Simulation summary

formula; symmetry; theory; atomic volume [Å³ per atom]; observed
hexagonal LaPt5; P6/mmm; LAK; 19.5; volume 18.42 Å³/atom (diffraction)